Q: What does PBE give for a (01-12)-oriented trigonal Th3CN2 surface (space group P-3m1, #164)?
A: The specific surface energy is 0.99 J m-2.

Q: What does HSE06 give for rhombohedral Li3Mg2SbTe2 (space group R3m, #160)?
A: The calculated smallest direct gap is 2.41 eV.

Q: What does r2SCAN give for a (10-1)-oriented monoclinic RaPdTl surface (space group C2/m, #12)?
A: The specific surface energy is 0.35 J m-2.

Task: estimate the PBE result for a (311)-oriented cubic La2MgIr surface (space group Fm-3m, #225).
Answer: specific surface energy 0.36 J m-2

Q: What does r2SCAN+rVV10 give for monoclinic Sr4PNI2 (space group P2/m, #10)?
A: The crystal density is 4.43 g/cm³ and the energy of cohesion is 3.85 eV/atom.

Q: What does PBE give for orthorhombic CaAu (space group Pnma, #62)?
A: The ΔH_f is -0.82 eV/atom.

Task: estimate the r2SCAN result for tetragonal Pt2ZnGa (space group P4/mmm, #123).
Answer: crystal density 15.10 g/cm³, energy relative to competing phases 76 meV per atom, energy of cohesion 4.51 eV/atom and DOS at the Fermi level 0.23 per eV per atom

Q: What does r2SCAN give for orthorhombic Tb2Mg3Ni2 (space group Cmmm, #65) (remark: 4f moments left out)?
A: The total magnetic moment per atom is 0.00 μB per atom.

Q: What does r2SCAN+rVV10 give for trigonal Cu2B3N3I2 (space group P321, #150)?
A: The calculated smallest direct gap is 1.60 eV.

Q: What does r2SCAN+rVV10 give for BaAu2Te2 (space group P-3m1)?
A: The ΔH_f is -0.78 eV/atom.

Task: estimate the r2SCAN result for rhombohedral cesium hexafluoroniobate (space group R-3, #148).
Answer: total magnetic moment per atom 0.00 μB per atom

Task: estimate the PBEsol result for Si: silicon with 1 B and 1 Si added, structure 129b9d.
Answer: energy change from the start -0.39 eV

Task: estimate the r2SCAN+rVV10 result for monoclinic ZrSeS (space group P2/m, #10).
Answer: total magnetic moment per atom 0.00 μB per atom

In the lab, Cs2O (R-3m) shows a smallest direct gap of 2.2 eV (powder, 4.2 K, optical absorption). In the lab, Cs2O (hexagonal, R-3m) shows a density of 4.65 g/cm³ (298 K).
Task: estimate the HSE06+D3 result for trigonal caesium oxide (space group P-3m1, #164).
Answer: calculated smallest direct gap 3.09 eV, crystal density 5.02 g/cm³ and energy relative to competing phases -148 meV per atom

Q: What does G0W0@r2SCAN, before the exciton give for monoclinic indium arsenate (space group P2/c, #13)?
A: The one-shot GW bandgap before subtracting the exciton binding energy is 3.67 eV.

Q: What does r2SCAN+D4 give for Te4O9 (space group R-3)?
A: The calculated smallest direct gap is 3.02 eV.